Calculated properties

Calculations on NaPb2OsO6 (space group P21/c) with r2SCAN meta-GGA yield a mean atomic volume of 13.6 Å³/atom.
With r2SCAN meta-GGA, we obtain for TiCoRhGa (space group F-43m) a mean atomic volume of 13.3 Å³/atom.
Calculations on Ni2HfSn (space group P63/mmc) with r2SCAN meta-GGA yield a mean atomic volume of 15.6 Å³/atom. Experiment gives Ni2HfSn (Fm-3m) a volume of 15.19 Å³/atom (diffraction).
With r2SCAN+rVV10, we obtain for La2AgSnSe5 (space group Cmc21) a mean atomic volume of 25.6 Å³/atom.